With PBE+D3(BJ), we obtain for WMoSe3S (space group P3m1) an isotropic shear modulus μ (Hill approximation) of 44.55 GPa, an aggregate Young's modulus Y (VRH) of 106.8 GPa, an E_mix (ref. WMoSe4 and WMoS4, both P-6m2) of 14.11 meV per atom and a Poisson's ratio (Voigt–Reuss–Hill average) of 0.198.
With PET-MAD-S 1.6 (machine-learned potential), we obtain for YB2C2 (space group P4/mbm) an isotropic shear modulus μ (Hill approximation) of 104.1 GPa, an aggregate Young's modulus Y (VRH) of 261.2 GPa, an elastic stiffness constant C11 of 451.6 GPa, an elastic stiffness constant C12 of 212.7 GPa, an elastic stiffness constant C13 of 71.99 GPa and an elastic stiffness constant C33 of 192.9 GPa. Experimentally, YB2C2 (P4/mbm) has a shear modulus of 87 GPa (polycrystal) and a Young's modulus of 207 GPa (polycrystal).
Calculations on In4Y2ScAlN8 (space group P3m1) with PET-OMat-S (machine-learned potential) yield an isotropic shear modulus μ (Hill approximation) of 46.74 GPa, an aggregate Young's modulus Y (VRH) of 124.2 GPa, an elastic stiffness constant C11 of 187.5 GPa, an elastic stiffness constant C12 of 90.52 GPa, an elastic stiffness constant C13 of 88.74 GPa and an elastic stiffness constant C33 of 180.0 GPa.
With MACE-MPA-0 (machine-learned potential), we obtain for Ag3In4Sb (space group Pm) an isotropic shear modulus μ (Hill approximation) of 7.23 GPa and an aggregate Young's modulus Y (VRH) of 20.47 GPa.
With DFT (PBE), we obtain for Ta2AsP (space group Pc) an isotropic shear modulus μ (Hill approximation) of 111.0 GPa, an aggregate Young's modulus Y (VRH) of 278.7 GPa, an E_mix (ref. TaAs and TaP, both I41md) of 19.34 meV per atom, a Poisson's ratio (Voigt–Reuss–Hill average) of 0.255, a longitudinal sound speed in the polycrystalline material of 5.394 km s⁻¹ and an aggregate shear-wave velocity VS of 3.093 km s⁻¹.
Calculations on Zr2IrAuSn2 (space group R3m) with MACE-MPA-0 (machine-learned potential) yield an isotropic shear modulus μ (Hill approximation) of 48.03 GPa, an aggregate Young's modulus Y (VRH) of 126.2 GPa, an elastic stiffness constant C11 of 181.9 GPa, an elastic stiffness constant C12 of 81.98 GPa, an elastic stiffness constant C13 of 75.17 GPa and an elastic stiffness constant C33 of 185.3 GPa.
Calculations on Sn4Se7S (space group R3m) with DFT (PBE) yield an isotropic shear modulus μ (Hill approximation) of 19.64 GPa, an aggregate Young's modulus Y (VRH) of 48.75 GPa, a frequency of the highest optical mode at Γ in the computed cell of 267.0 cm⁻¹, an E_mix (ref. SnS2 and SnSe2, both Fd-3m) of 2.176 meV per atom, a Poisson's ratio (Voigt–Reuss–Hill average) of 0.241 and a longitudinal sound speed in the polycrystalline material of 3.298 km s⁻¹.
With MACE-MPA-0 (machine-learned potential), we obtain for NbCoPb (space group F-43m) an isotropic shear modulus μ (Hill approximation) of 68.88 GPa, an aggregate Young's modulus Y (VRH) of 182.3 GPa, an elastic stiffness constant C11 of 291.0 GPa, an elastic stiffness constant C12 of 112.0 GPa and an elastic stiffness constant C44 of 57.75 GPa.
Calculations on Bi2AlGaO6 (space group R3) with SevenNet-l3i5+D3(BJ) (machine-learned potential) yield an isotropic shear modulus μ (Hill approximation) of 68.32 GPa, an aggregate Young's modulus Y (VRH) of 174.9 GPa, a frequency of the highest optical mode at Γ in the computed cell of 701.4 cm⁻¹, an E_mix (ref. BiGaO3 and BiAlO3, both R3c) of 6.247 meV per atom, a Poisson's ratio (Voigt–Reuss–Hill average) of 0.280 and a longitudinal sound speed in the polycrystalline material of 5.043 km s⁻¹.
Calculations on Cd10Se8TeS (space group C222) with Stillinger-Weber (force field) yield an isotropic shear modulus μ (Hill approximation) of 30.55 GPa, an aggregate Young's modulus Y (VRH) of 76.89 GPa, a frequency of the highest optical mode at Γ in the computed cell of 344.8 cm⁻¹, an E_mix (ref. Cd5Se4Te and Cd5Se4S, both I-4m2) of 0.912 meV per atom, a Poisson's ratio (Voigt–Reuss–Hill average) of 0.258 and a longitudinal sound speed in the polycrystalline material of 4.061 km s⁻¹.
Calculations on ScInGa2O6 (space group P-3m1) with SevenNet-l3i5 (machine-learned potential) yield an isotropic shear modulus μ (Hill approximation) of 74.47 GPa, an aggregate Young's modulus Y (VRH) of 195.2 GPa, an elastic stiffness constant C11 of 259.8 GPa, an elastic stiffness constant C12 of 134.8 GPa, an elastic stiffness constant C13 of 124.8 GPa and an elastic stiffness constant C33 of 255.1 GPa.
Calculations on LiAg3Cl4 (space group C2/m) with DFT (PBE) yield an isotropic shear modulus μ (Hill approximation) of 7.08 GPa and an aggregate Young's modulus Y (VRH) of 19.99 GPa.